DFT results

| compound | symmetry | system | measured | theory | result |
|---|---|---|---|---|---|
| Ni3GeSi2 | Pmm2 | +6.75% shear strain between [001] and [100] | - | r2SCAN | calculated band gap E_g 0.0 eV |
| hexagonal CaPt3CuB | P6/mmm | - | - | SevenNet-0 (machine-learned potential) | elastic modulus C44 36.93 GPa; Voigt-Reuss-Hill Poisson ratio ν_VRH 0.378; longitudinal sound velocity v_l (polycrystalline) 4.079 km/s; polycrystalline transverse sound velocity 1.804 km/s; Debye characteristic temperature from elastic data 240.3 K |
| cubic Nb6FePd | Pm-3 | - | - | r2SCAN | compression modulus 203 GPa |
| orthorhombic NiPdIn2 | Pmm2 | - | - | r2SCAN | DOS within ~0.4 eV of E_F 0.393 states/eV per atom; E − E(Pmmm ordering) 2.620 meV/atom |
| tetragonal ZrCoGa5 | P4/mmm | - | - | PBEsol | heat of formation -0.5 eV atom⁻¹ |
| tetragonal Hf2CrNi | P4/mmm | - | - | r2SCAN+SOC | DOS within ~0.2 eV of E_F 0.821 states/eV per atom; maximum atom-resolved spin moment 2.128 Bohr magnetons; maximum absolute local orbital moment 0.072 Bohr magnetons |
| cubic MgZr3As | Pm-3m | - | - | MACE-MPA-0 (machine-learned potential) | longitudinal sound velocity v_l (polycrystalline) 4.980 km/s; polycrystalline transverse sound velocity 2.484 km/s; Debye characteristic temperature from elastic data 281.5 K |
| tetragonal digallium pentatelluride | I4/m | +2% [100] uniaxial strain | Ga2Te5 (I4/m): smallest direct gap = 1.36 eV (film, optical absorption corrected for scattering) | PBEsol | calculated band gap E_g 0.8 eV |